DFT results

Crystal; Space group; System; lab value; Theory; Result
NiPt; #166; -1% biaxial strain in the (0001) plane; -; GGA-PBE; "lattice parameter a 2.687 Å; lattice constant c 12.86 Å; ρ 15.73 g/cm³; average nearest-neighbor distance 2.645 Å; minimum distance from Ni to its nearest neighbors 2.645 Å; longest center-to-vertex distance in the Ni coordination polyhedron 2.687 Å"
Ca3Fe2Zn2P4; #12; -; -; GGA-PBE; "lattice parameter a 6.850 Å; unit-cell parameter b 3.978 Å; lattice constant c 15.36 Å; conventional unit-cell parameter β 90.10 °"
ψ-Au3In2; -; -; a = 4.537, c = 5.659 Å (X-ray diffraction); GGA-PBE; "lattice parameter a 4.694 Å; lattice constant c 5.760 Å; ρ 12.40 g/cm³; average nearest-neighbor distance 2.833 Å"
TaWSe2Te2; #187; -1% uniaxial strain along [1-100]; -; rev-vdW-DF2; "lattice parameter a 3.462 Å; lattice constant c 13.51 Å; ρ 9.155 g/cm³; average nearest-neighbor distance 2.666 Å; minimum distance from Se to its nearest neighbors 2.607 Å; longest center-to-vertex distance in the Se coordination polyhedron 2.615 Å"
CdB2HfO6; #148; +1.6% biaxial strain in the (0001) plane; -; GGA-PBEsol; "lattice parameter a 4.978 Å; lattice constant c 15.28 Å; ρ 6.206 g/cm³; average nearest-neighbor distance 1.552 Å; minimum distance from Cd to its nearest neighbors 2.346 Å; longest center-to-vertex distance in the Cd coordination polyhedron 2.346 Å"
HfZrN2; #123; -; -; r²SCAN; "lattice parameter a 3.216 Å; lattice constant c 4.553 Å; ρ 10.50 g/cm³; average nearest-neighbor distance 2.274 Å"
Y3Si6N11; #100; -; -; GGA-PBEsol; "lattice parameter a 9.889 Å; lattice constant c 4.847 Å; ρ 4.129 g/cm³; average nearest-neighbor distance 1.812 Å; minimum distance from Si to its nearest neighbors 1.678 Å; longest center-to-vertex distance in the Si coordination polyhedron 1.753 Å"
NaCuO; #139; -; a = 8.87, c = 4.67 Å (diffraction); GGA-PBE; "lattice parameter a 8.903 Å; lattice constant c 4.746 Å; ρ 3.621 g/cm³; average nearest-neighbor distance 2.031 Å; minimum distance from Cu to its nearest neighbors 1.851 Å; longest center-to-vertex distance in the Cu coordination polyhedron 1.851 Å"
InAl3O6; #146; +2.4% biaxial strain in the (0001) plane; -; GGA-PBEsol; "lattice parameter a 5.084 Å; lattice constant c 13.13 Å; ρ 4.946 g/cm³; average nearest-neighbor distance 1.925 Å; minimum distance from In to its nearest neighbors 2.092 Å; longest center-to-vertex distance in the In coordination polyhedron 2.303 Å"
Na3SbAs2I2; Fmm2; -; -; GGA-PBEsol; "lattice parameter a 10.20 Å; lattice constant c 7.226 Å; ρ 4.162 g/cm³; average nearest-neighbor distance 2.880 Å"
Rb5NaSe3; #189; -; -; GGA-PBEsol; "lattice parameter a 9.198 Å; lattice constant c 4.896 Å; ρ 3.181 g/cm³; average nearest-neighbor distance 3.136 Å"
Cr2AlC MAX phase; -; at 3 GPa; Cr2AlC (P63/mmc) at ambient pressure: a = 2.863, c = 12.83 Å (powder XRD), density = 5.24 g/cm³ (theoretical density from lattice parameters); GGA-PBE; "lattice parameter a 2.829 Å; lattice constant c 12.64 Å; ρ 5.422 g/cm³; average nearest-neighbor distance 2.128 Å; average nearest-neighbor distance at the 3-coordinate Cr site 1.955 Å"
MgZnSn2O6; #146; at 6 GPa; -; r²SCAN; "lattice parameter a 5.239 Å; lattice constant c 13.87 Å; ρ 6.392 g/cm³; average nearest-neighbor distance 2.017 Å"
3C-SiC; #216; -; a = 4.36 Å (β, cubic, 300 K), density = 3.21 g/cm³ (β (3C), 293 K); r²SCAN; "lattice parameter a 4.355 Å; ρ 3.224 g/cm³; average nearest-neighbor distance 1.886 Å; minimum distance from Si to its nearest neighbors 1.886 Å; longest center-to-vertex distance in the Si coordination polyhedron 1.886 Å"
Nb3CN2; #12; +1.2% uniaxial strain along [001]; -; r²SCAN; "lattice parameter a 16.30 Å; unit-cell parameter b 3.119 Å; lattice constant c 5.512 Å; ρ 8.025 g/cm³; average nearest-neighbor distance 2.190 Å; minimum distance from C to its nearest neighbors 2.171 Å"
K2ZrMoS6; #123; at 6 GPa; -; r²SCAN; "lattice parameter a 4.794 Å; lattice constant c 9.531 Å; ρ 3.469 g/cm³; average nearest-neighbor distance 2.559 Å"